Calculated properties

Hf2AgCu (space group P4mm) by GGA-PBEsol => heat of formation -0.14 eV atom⁻¹
Ba2MgO3 (barium magnesium oxide) (space group Immm) by WC (remark: doubtful: it includes the strain energy of another functional's geometry) => heat of formation -2.36 eV atom⁻¹
Ag2AuTeSe3Br (space group Cm) by SCAN (remark: doubtful: it includes the strain energy of another functional's geometry) => heat of formation -0.12 eV atom⁻¹
PtAg2 intermetallic (space group I4/mmm) by rMS-RPBEl (remark: doubtful: it includes the strain energy of another functional's geometry) => heat of formation 0.03 eV atom⁻¹
MoPdGeSi (space group Pmn21) by HSE => heat of formation -0.24 eV atom⁻¹
Zr2AlC (space group R-3m) by GGA-PBEsol => heat of formation -0.69 eV atom⁻¹
MgSn2Se3 (magnesium tin selenide) (space group P-3m1) by r²SCAN => heat of formation -0.71 eV atom⁻¹
NbZrMo4 (space group F-43m) by HSE => heat of formation -0.03 eV atom⁻¹
MgScTa intermetallic (space group I4mm) by PET-MAD-S 1.6 (machine-learned potential) => heat of formation 0.11 eV atom⁻¹
GaAl6P3As4 (space group C2/m) by HSE => heat of formation -0.27 eV atom⁻¹
LaAg3Zn intermetallic (space group Cm) by GGA-PBEsol => heat of formation -0.21 eV atom⁻¹
NaAgMgSiTe4 (space group I-4) by r²SCAN => heat of formation -0.55 eV atom⁻¹
GaSiP (space group R3m) by GGA-PBEsol => heat of formation -0.25 eV atom⁻¹
Cu2CdSnSe2Te2 (space group Fmm2) by rSCAN (remark: doubtful: it includes the strain energy of another functional's geometry) => heat of formation -0.34 eV atom⁻¹
Ni3InSi2 (nickel indium silicide) (space group P6/mmm) by AM05 => heat of formation -0.47 eV atom⁻¹
Ti2InN (titanium indium nitride) (space group R3m) by PBEsol+SOC (remark: doubtful: it includes the strain energy of another functional's geometry) => heat of formation -1.21 eV atom⁻¹
ordered CdSn0.5Si0.5As2 (space group I-42m) by DFT-LDA => heat of formation -0.04 eV atom⁻¹
LiMgP (lithium magnesium phosphide) (space group P63mc) by PET-OMat-S (machine-learned potential) => heat of formation -0.69 eV atom⁻¹
Sr2YAgSe4 (strontium yttrium silver selenide) (space group P2/m) by r2SCAN+D3(BJ) (remark: doubtful: it includes the strain energy of another functional's geometry) => heat of formation -1.86 eV atom⁻¹
ordered HfSe1.75S0.25 (space group Cm) by r²SCAN (remark: doubtful: it includes the strain energy of another functional's geometry) => heat of formation -1.58 eV atom⁻¹
Ag2In2SeSTe2 (space group C2) by GGA-PBEsol => heat of formation -0.29 eV atom⁻¹
Hf2AlO (space group P63/mmc) by WC (remark: doubtful: it includes the strain energy of another functional's geometry) => heat of formation -1.38 eV atom⁻¹
Ba2SrCa3As6 (barium strontium calcium arsenide) (space group R32) by DFT-LDA => heat of formation -1.12 eV atom⁻¹
Ge2SnS2Te (space group P3m1) by GGA-PBEsol (remark: doubtful: it relaxed to a cell whose proportions differ from the given one's by over 8%) => heat of formation -0.25 eV atom⁻¹
Ga2AlPAs2 (space group P3m1) by OFR2 => heat of formation -0.47 eV atom⁻¹
MnBeZn2O4 (manganese beryllium zinc oxide) (space group I-42m) by WC (remark: doubtful: it includes the strain energy of another functional's geometry) => heat of formation -1.72 eV atom⁻¹
ordered Ga0.5In0.5SbTe3 (space group Imm2) by SG4 => heat of formation -0.10 eV atom⁻¹
As2O2Se (space group I4/mmm) by DFT-LDA => heat of formation -0.72 eV atom⁻¹
ZrVPb intermetallic (space group I4/mmm) by HSE => heat of formation -0.09 eV atom⁻¹
gamma-CuTi-type TiAg by HSE => heat of formation -0.06 eV atom⁻¹ [experimental value: formation enthalpy = -3.199 kJ/mol (powder, direct synthesis calorimetry)]
Cd4S3Te (space group P3m1) by r²SCAN => heat of formation -0.72 eV atom⁻¹
ordered Mo1.5W1.5Pt (space group C2) by HSE => heat of formation 0.06 eV atom⁻¹